Calculated properties

PET-OMat-S (machine-learned potential) predicts that trigonal AgAlTe2 (space group P-3m1) ((0001) biaxial strain, ε = -1.5%) has a lowest optical phonon at the zone centre (negative if imaginary) of 48.04 cm⁻¹. r2SCAN+rVV10 predicts that CrVS4 (space group P-6m2) (-1.5% biaxial strain in the (0001) plane) has a magnetic moment of 0.2 μB/atom. PBEsol predicts that orthorhombic GaAl2P3 (space group C222) ((010) biaxial strain, ε = -3%) has a volume of 20 Å³/atom. When Pb (Fm-3m) is measured, the volume is 30.33 Å³/atom (diffraction). PBEsol gives bcc Pb a volume of 30 Å³/atom.